Simulation summary

| Formula | Symmetry | System | expt. | Method | Remark | Result |
|---|---|---|---|---|---|---|
| tetragonal PrFe2GaBi | I4mm | - | - | SCAN | 4f moments left out | electronic density of states near the Fermi level (within about 0.2 eV) 0.514 states/eV per atom; spin polarisation near the Fermi level -30.64 %; largest local spin magnetic moment μ_spin 2.597 μB |
| stishovite (SiO2) | - | +3% uniaxial strain along [110] | unstrained SiO2 (stishovite, P42/mnm): a = 4.18, c = 2.667 Å, density = 4.2874 g/cm³ (298 K, X-ray diffraction) | DFT (PBEsol) | - | cell parameter a 4.263 Å; unit-cell parameter c 2.662 Å; density 4.126 g/cm³; avg. NN distance r_NN 1.765 Å; minimum first-shell distance around Si 1.757 Å; maximum distance from Si to its first-shell neighbors 1.882 Å |
| rhombohedral ordered Si0.5Ge0.25Sn0.25 | R3m | - | - | PET-OMat-S (machine-learned potential) | - | heat of formation 0.11 eV/atom |
| rhombohedral Y3Sc3InN7 | R3m | +1.5% biaxial strain in the (0001) plane, other dimensions held | - | PET-OMat-S (machine-learned potential) | - | strain energy 7.515 meV atom⁻¹; half-trace of the in-plane stress tensor (compression negative) 5.984 GPa |
| ReMoO6 | - | isolated sheet, on the lattice of WMoO6 | - | DFT (PBE) | doubtful | work function Φ 6.08 eV |
| rocksalt AgCl | - | on the lattice of AgBr | unstrained AgCl (Fm-3m): C44 = 6.2 GPa (295 K); unstrained AgCl (NaCl type, Fm-3m): C11 = 60.1 GPa (single crystal, 298 K); unstrained AgCl (rock-salt, Fm-3m): C12 = 36.4 GPa (single crystal, 300 K) | PET-OMat-S (machine-learned potential) | - | elastic constant C11 16.36 GPa; elastic constant C12 25.77 GPa; elastic constant C44 10.00 GPa |
| CrNbO4 | Cmmm | - | CrNbO4 (alloy, P42/mnm): shear modulus = 100 GPa, Young's modulus = 253 GPa | MACE-MPA-0 (machine-learned potential) | - | polycrystalline shear modulus in the Voigt-Reuss-Hill approximation 90.38 GPa; aggregate Young's modulus Y (VRH) 237.2 GPa; Poisson's ratio ν_H in the Hill approximation 0.312; longitudinal sound velocity v_l (polycrystalline) 8.057 km/s; polycrystalline shear wave velocity 4.211 km/s; Debye characteristic temperature from elastic data 624.2 K |
| SnSi3Ge4 | Cm | -0.8% biaxial strain in the (001) plane | - | GFN1-xTB (tight binding) | doubtful: so small a gap may close between the k-points | calculated energy band gap 0.06 eV |